Simulation summary

Q: What does HSE give for Zn substituting for Si (site 2 of 2) in 4H-SiC (P63mc) (1 in 16) (remark: doubtful: a hybrid seldom loses a moment, so this one has probably kept a false state from its start)?
A: The computed widest DOS gap near the Fermi level E_F is 2.103 eV, the computed E_LUMO − E_HOMO is 0.000 eV, the net spin magnetisation per cell is 0.111 Bohr magnetons and the maximum local spin moment is 0.029 Bohr magnetons.
When undoped SiC (4H polytype, P63mc) is measured, the band gap is 3.26 eV.

Q: What does HLE16 give for an atomically thin sheet of Cl2 Mo1 O2?
A: The computed widest DOS gap near the Fermi level E_F is 2.221 eV and the computed E_LUMO − E_HOMO is 2.221 eV.

Task: estimate the HSE result for Cd1 Se1 Te1 Zn1 (No. 24).
Answer: computed widest DOS gap near the Fermi level E_F 1.661 eV and computed E_LUMO − E_HOMO 1.661 eV

Q: What does r²SCAN give for lisiguangite (CuPtBiS3)?
A: The computed widest DOS gap near the Fermi level E_F is 0.675 eV and the computed E_LUMO − E_HOMO is 0.675 eV.

Task: estimate the r²SCAN result for a neutral O vacancy (site 3 of 12) in MoO3 (P1) (32-atom cell).
Answer: computed widest DOS gap near the Fermi level E_F 1.790 eV and computed E_LUMO − E_HOMO 0.226 eV
As measured, undoped MoO3 (α, orthorhombic, Pnma) has an optical gap of 3.1 eV (powder, 298 K, approximate, UV-Vis diffuse reflectance).

Task: estimate the HSE result for HfSn2GeO8 (P-4m2).
Answer: computed widest DOS gap near the Fermi level E_F 3.456 eV and computed E_LUMO − E_HOMO 3.456 eV

Task: estimate the r²SCAN result for Te_Sb in As4 Ga4 In1 Sb1 (No. 44) (1 in 5).
Answer: computed widest DOS gap near the Fermi level E_F 0.294 eV and computed E_LUMO − E_HOMO 0.000 eV

Q: What does RS-DDH give for S substituting for Sb (8-fold site) in RbSb (P21/c) (1 in 16)?
A: The computed widest DOS gap near the Fermi level E_F is 0.968 eV, the computed E_LUMO − E_HOMO is 0.968 eV, the net spin magnetisation per cell is 1 Bohr magnetons and the maximum local spin moment is 0.239 Bohr magnetons.
In the lab, undoped RbSb (phase not stated) shows a band gap of 0.88 eV.

Task: estimate the PBEsol0 result for As_Sb^{0} (site 1 of 2) in Al6 As1 P3 Sb2 (No. 6) (24-atom cell).
Answer: computed widest DOS gap near the Fermi level E_F 2.026 eV and computed E_LUMO − E_HOMO 2.026 eV

Q: What does AM05 give for Ba3 Cr2 S6 (No. 167) (remark: not the ground state)?
A: The computed widest DOS gap near the Fermi level E_F is 0.574 eV and the computed E_LUMO − E_HOMO is 0.574 eV.

Task: estimate the HSE result for As1 Ca1 F1 Mg1 O4 (No. 15).
Answer: computed widest DOS gap near the Fermi level E_F 6.327 eV and computed E_LUMO − E_HOMO 6.327 eV

Q: What does HSE give for Na_Ba (12-fold site) in Ba2 Nb2 O7 (No. 4) (1 in 8)?
A: The computed widest DOS gap near the Fermi level E_F is 3.694 eV, the computed E_LUMO − E_HOMO is 0.000 eV, the net spin magnetisation per cell is 1 Bohr magnetons and the maximum local spin moment is 0.100 Bohr magnetons.